Compound & Symmetry & Case & Theory & Remark & Result & experiment \\
\hline
Ba$_{3}$ZnSe$_{4}$ & R$\bar{3}$c & +1.6% [0001] uniaxial strain & SevenNet-0+D3(BJ) (machine-learned potential) & - & mean atomic volume 32.4 Å³ per atom & - \\
AcCd$_{2}$BiO$_{6}$ & R3 & R3 atomic arrangement with 40% mixed pairs & GGA-PBEsol & - & formation energy -1.62 eV/atom & - \\
Ba$_{3}$Ga$_{4}$Ge$_{2}$ & C2/m & ε$_{biax}$ = -0.75% in the (001) plane & BEEF-vdW & - & density of states N(E) averaged over approximately E$_{F}$ ± 0.2 eV 0.440 states/eV per atom & - \\
Ba3Mg4Zn2Sb6 & P31m & - & GGA-PBEsol & - & mean atomic volume 30.4 Å³ per atom & - \\
Hg$_{3}$Zn$_{5}$S$_{6}$Se$_{2}$ & P3m1 & ε$_{biax}$ = -1.6% in the (0001) plane & optPBE-vdW & - & E$_{strain}$ 3.932 meV per atom; half-trace of the in-plane stress tensor (compression negative) -1.563 GPa & - \\
LaPtGaN & P4/nmm & -1.2% [100] uniaxial strain & GGA-PBEsol & - & density of states N(E) averaged over approximately E$_{F}$ ± 0.2 eV 0.322 states/eV per atom; E$_{strain}$ 0.704 meV per atom; uniaxial tensile stress (negative in compression) -1.003 GPa & - \\
ordered Fe$_{5}$Al$_{0.5}$Ga$_{2.5}$ & Immm & - & GGA-PBEsol & - & formation energy -0.15 eV/atom & - \\
L12 Mn$_{3}$Ge & Pm$\bar{3}$m & ε$_{biax}$ = +0.8% in the (111) plane & r²SCAN & - & a-axis lattice constant 3.801 Å; density ρ 7.183 g/cm3; average nearest-neighbor distance 2.677 Å; shortest center-to-vertex distance in the Ge coordination polyhedron 2.677 Å; maximum distance from Ge to its first-shell neighbors 2.698 Å; ε$_{⊥}$ (normal to the (111) plane) -0.348 % & unstrained Mn3Ge (Pm-3m): a = 3.802 Å (powder, X-ray Rietveld refinement) \\
Li$_{2}$Ba$_{2}$BiSb & Imma & (001) plane strained biaxially by +2%, remaining dimensions unchanged & r²SCAN & - & E$_{strain}$ 5.076 meV per atom; half-trace of the in-plane stress tensor (compression negative) 1.381 GPa & - \\
TiCoSi & Pnma & +2% uniaxial strain along [100] & LDA (VWN) & - & theoretical E$_{gap}$ 0.00 eV & - \\
K$_{2}$AgAuO$_{2}$ & C2/m & - & GGA-PBEsol & doubtful & hole conductivity effective mass (directional harmonic mean) 0.685 m_e & - \\
CaZn$_{3}$O$_{4}$ & P1 & - & GGA-PBEsol & - & a-axis lattice constant 3.373 Å; b-axis lattice constant 5.767 Å; unit-cell parameter c 6.294 Å; density ρ 4.776 g/cm3; average nearest-neighbor distance 1.995 Å & - \\
lutetium(III) sulfide (Lu$_{2}$S$_{3}$) & Fddd & - & mBEEF & - & lowest photon energy hν with α ≥ 10 μm⁻¹ 3.267 eV; optical reflectance for 589 nm light 19.56 %; refractive index n (λ = 589 nm) 2.586; k at 589 nm 0.000; refractive index n (λ = 193 nm) 2.498 & - \\
TiTa$_{2}$SnS$_{8}$ & P2/m & in the unit cell of TiTa$_{2}$VS$_{8}$ & r²SCAN+D3(BJ) & - & average nearest-neighbor distance 2.437 Å; ⟨d⟩ from the Sn site to its 6 NNs 2.510 Å & - \\
scheelite-type CaMoO4 & I41/a & +1% biaxial strain in the (001) plane & LDA & - & theoretical E$_{gap}$ 3.34 eV & unstrained CaMoO4 (I41/a): band gap = 4.76 eV (single crystal, optical absorption edge) \\
VIr$_{3}$Ga$_{2}$ & P4/mmm & at a pressure of 5 GPa & GGA-PBEsol & - & mean atomic volume 13.4 Å³ per atom & - \\
Zr$_{3}$GaN & Cmcm & +2% [001] uniaxial strain & OFR2 & - & theoretical E$_{gap}$ 0.00 eV & - \\
Ba$_{4}$Pd & Pm$\bar{3}$m & - & LDA & - & Poisson's ratio ν$_{H}$ in the Hill approximation 0.323; longitudinal sound velocity v$_{l}$ (polycrystalline) 2.505 km/s; transverse sound velocity v$_{t}$ of the polycrystalline aggregate 1.282 km/s; θ$_{D}$ from the mean sound velocity 121.0 K & - \\
Au$_{4}$CoSn$_{2}$S$_{7}$ & C2 & - & MACE-MPA-0 (machine-learned potential) & not the ground state & Voigt–Reuss–Hill shear modulus 8.24 GPa; VRH Young's modulus 20.60 GPa; Poisson's ratio ν$_{H}$ in the Hill approximation 0.250; longitudinal sound velocity v$_{l}$ (polycrystalline) 2.010 km/s; transverse sound velocity v$_{t}$ of the polycrystalline aggregate 1.160 km/s; θ$_{D}$ from the mean sound velocity 130.5 K & - \\
InGaAsSb & Pmmm & - & GGA-PBEsol & - & theoretical E$_{gap}$ 0.00 eV & - \\
C$_{6}$H$_{6}$Se$_{4}$ & P2$_{1}$ & - & r²SCAN+D3(BJ) & doubtful & hole conductivity effective mass (directional harmonic mean) 1.821 m_e & - \\
Ga$_{4}$P$_{2}$AsSb & P3m1 & ε$_{biax}$ = +3% in the (0001) plane & r²SCAN & - & mean atomic volume 24.0 Å³ per atom & - \\
FeSn2 & I4/mcm & -2.4% biaxial strain in the (001) plane & r²SCAN+rVV10 & - & density of states N(E) averaged over approximately E$_{F}$ ± 0.2 eV 0.429 states/eV per atom; spin polarization near the Fermi level -10.34 %; largest local spin magnetic moment μ$_{spin}$ 2.207 μ_B & unstrained FeSn2 (I4/mcm): ordered moment = 1.7 μB (for Fe, 5 K, magnetic structure in MAGNDATA) \\
C$_{4}$H$_{10}$Cl$_{2}$N$_{10}$Zn & C2/c & at a pressure of 16 GPa & HSE & - & theoretical E$_{gap}$ 5.50 eV & - \\
Fe$_{5}$PtCoNi$_{3}$ & P4mm & ε$_{biax}$ = +1.6% in the (001) plane & GGA-PBEsol & - & mean atomic volume 11.5 Å³ per atom & - \\
ScGaO3 & Pmn21 & - & HSE & - & formation energy -2.59 eV/atom & - \\
Ru$_{4}$AgGa$_{5}$ & P4/mmm & - & PET-MAD-S 1.6 (machine-learned potential) & without LO-TO splitting & highest-frequency Γ mode without LO–TO splitting 234 cm^-1 & - \\
Ti2VRuN4 & P-6m2 & on the lattice of Ti2ZrRuN4 & r²SCAN+D3(BJ)-ATM & - & density of states N(E) averaged over approximately E$_{F}$ ± 0.2 eV 0.495 states/eV per atom & - \\
Zn$_{3}$SeTe$_{2}$ & C222 & - & PBE0 & - & theoretical E$_{gap}$ 1.78 eV & - \\
ordered Hf$_{0.75}$Zr$_{0.25}$S$_{2}$ & R$\bar{3}$m & [1$\bar{1}$00] axis strained by +3.6%, remaining dimensions unchanged & SevenNet-l3i5+D3(BJ) (machine-learned potential) & - & E$_{strain}$ 10.89 meV per atom; uniaxial tensile stress (negative in compression) 4.284 GPa & - \\
ordered inverse spinel dizinc titanate & - & ε$_{biax}$ = +1.5% in the (001) plane & GGA-PBEsol & - & CBM effective mass 1.45 m_e & - \\
InGaAl2BSb5 & #8 & - & r²SCAN & doubtful: the gap is so narrow that the bands may be inverted & hole conductivity effective mass (directional harmonic mean) 0.103 m_e & - \\